{"compound": "Ta-Cr-Mo compound TaCr2Mo8", "space_group": "C2/m", "system": "on the lattice of TaW2Mo8", "method": "HSE06", "calculated bandgap [eV]": 0.0}
{"compound": "calcite-type indium(III) borate", "system": "-1% uniaxial strain along [1-100]", "method": "PBEsol", "average volume per atom [Å^3/atom]": 10, "measured": "unstrained InBO3 (R-3c): volume 10.36 Å³/atom (296 K, diffraction)"}
{"compound": "cadmium(II) selenide (CdSe)", "space_group": "P63/mmc", "method": "MACE-MPA-0 (machine-learned potential)", "average volume per atom [Å^3/atom]": 24, "measured": "CdSe (P63mc): volume 28.05 Å³/atom (diffraction)"}
{"compound": "potassium iridium selenide (KIrSe2)", "space_group": "P-3m1", "method": "SevenNet-0 (machine-learned potential)", "elastic stiffness constant C44 [GPa]": 16.08, "ν (Hill average)": 0.317, "polycrystalline longitudinal elastic wave velocity v_l [km s⁻¹]": 3.515, "transverse sound velocity v_t of the polycrystalline aggregate [km s⁻¹]": 1.820, "elastic-constant Debye temperature T_D [K]": 209.5}